Simulation summary

With PBEsol, we obtain for Pd$_{7}$Si (Fm-3m, No. 225) a ρ$_{calc}$ of 11.23 g cm⁻³, an average nearest-neighbour interatomic distance of 2.724 Å, a lattice parameter along the a axis of 7.705 Å and a mean distance d$_{avg}$ of the 12 nearest atoms from the Pd site of 2.724 Å.
With PBEsol, we obtain for ZrTa3CrN5 (R3m) a formation enthalpy of -1.16 eV atom⁻¹.
With PBEsol, we obtain for ZnAuLaAs$_{2}$ (P3m1, No. 156) a volume per atom of 22.0 Å^3/atom.
With HSE06+D3(BJ), we obtain for C$_{6}$H$_{8}$I$_{4}$Hg$_{2}$N$_{2}$ (P-1, No. 2) a calculated band gap of 3.25 eV.
With r2SCAN, we obtain for D0a Ni$_{3}$Ta (-1% biaxial strain in the (001) plane) a maximum distance from Ta to its first-shell neighbors of 2.626 Å and an ε$_{zz}$ (z normal to the (001) plane) of 0.926 %.
With r²SCAN+rVV10, we obtain for Ti4Te3SeH4I4 (R3m) (on the lattice of Hf4Te3SeH4I4) an average nearest-neighbour interatomic distance of 2.479 Å and a mean distance d$_{avg}$ of the 3 nearest atoms from the Ti site of 2.149 Å.
Calculations on V$_{4}$Al$_{5}$Ti$_{3}$Zr$_{4}$ (I4mm, No. 107) (on the lattice of Zr4Ti3Mn5V4) with r2SCAN yield an electronic DOS in a window of about ±0.4 eV centered on the Fermi energy of 1.044 states/eV per atom.
With PET-OMAD-S (machine-learned potential), we obtain for AlAu$_{2}$Ca (P6$_{3}$/mmc, No. 194) a volume per atom of 20.1 Å^3/atom.
Calculations on Al$_{4}$Cr$_{3}$ (I4/mmm, No. 139) with r2SCAN yield a lattice parameter along the a axis of 2.992 Å, a lattice constant c of 20.80 Å, a ρ$_{calc}$ of 4.707 g cm⁻³ and an average nearest-neighbour interatomic distance of 2.529 Å.
With r²SCAN+rVV10, we obtain for La2Ag3Au (Pmm2) a formation enthalpy of -0.44 eV atom⁻¹.
With r2SCAN, we obtain for K2RuI6 (Fm-3m) a ρ$_{calc}$ of 4.432 g cm⁻³, an average nearest-neighbour interatomic distance of 2.984 Å, a lattice parameter along the a axis of 11.21 Å and a mean distance d$_{avg}$ of the 12 nearest atoms from the K site of 3.966 Å.
Calculations on NiPd$_{2}$PtGe$_{4}$ (Pm, No. 6) (+4.5% uniaxial strain along [001], other dimensions held) with HSE06 yield an electronic DOS in a window of about ±0.2 eV centered on the Fermi energy of 0.254 states/eV per atom.
With PBEsol, we obtain for Rh$_{4}$MnZr$_{5}$ (P4/mmm, No. 123) a formation enthalpy of -0.64 eV atom⁻¹.
Calculations on PdNa$_{2}$S$_{2}$ (Cmc2$_{1}$, No. 36) with vdW-DF-C09 yield a formation enthalpy of -1.05 eV atom⁻¹.
Calculations on Ti$_{2}$Ca$_{2}$As$_{2}$OCl$_{2}$ (I4/mmm, No. 139) (+1.5% biaxial strain in the (001) plane) with PET-OMat-S (machine-learned potential) yield a volume per atom of 19.9 Å^3/atom.
With rVV10, we obtain for C16H4Cl4N4 (P-1) (at 0.5 GPa) a volume per atom of 12.0 Å^3/atom. Experiment gives C16H4Cl4N4 (P-1) at ambient pressure a volume of 12.89 Å³/atom (296 K, diffraction).
With SevenNet-0 (machine-learned potential), we obtain for ScLi4Sn (F-43m) a polycrystalline longitudinal elastic wave velocity v$_{l}$ of 4.182 km/s, a transverse sound velocity v$_{t}$ of the polycrystalline aggregate of 1.738 km/s and a θ$_{D}$ from the mean sound velocity of 226.4 K.
With r2SCAN, we obtain for Zr$_{4}$CoN$_{5}$ (I4/m, No. 87) (spins alternating (101) planes) an electronic DOS in a window of about ±0.4 eV centered on the Fermi energy of 0.273 states/eV per atom, a largest local magnetic moment (spin contribution) of 2.079 μ_B and a total energy with respect to the ferromagnetically initialised solution of -17.47 meV per Co atom.
Calculations on TiCoY$_{2}$O$_{6}$ (R-3, No. 148) with r²SCAN-L yield a net spin moment of 0.20 μB/atom.
With PBEsol, we obtain for TiHfGe (P4/nmm, No. 129) (+3% biaxial strain in the (110) plane, other dimensions held) an electronic DOS in a window of about ±0.2 eV centered on the Fermi energy of 0.816 states/eV per atom, a strain energy E$_{s}$ of 32.23 meV/atom and an average in-plane stress (tensile positive) of 9.458 GPa.
Calculations on Pd$_{3}$O$_{8}$ (R-3, No. 148) (on the lattice of Ni3O8) with HSE06 yield a calculated band gap of 0.00 eV.
With r²SCANh, we obtain for ZnTe (P6422) a calculated band gap of 1.43 eV. Experimentally, ZnTe (cubic, F-43m) has a band gap of 2.25 eV (300 K).
Calculations on ordered WSe$_{1.2}$Te$_{0.8}$ (P-3m1, No. 164) (on the lattice of Pt5Se6Te4) with HISS yield a calculated band gap of 0.00 eV.
Calculations on CsCNS (Pbcm, No. 57) with LDA yield a conduction-band effective mass of 1.09 m_0.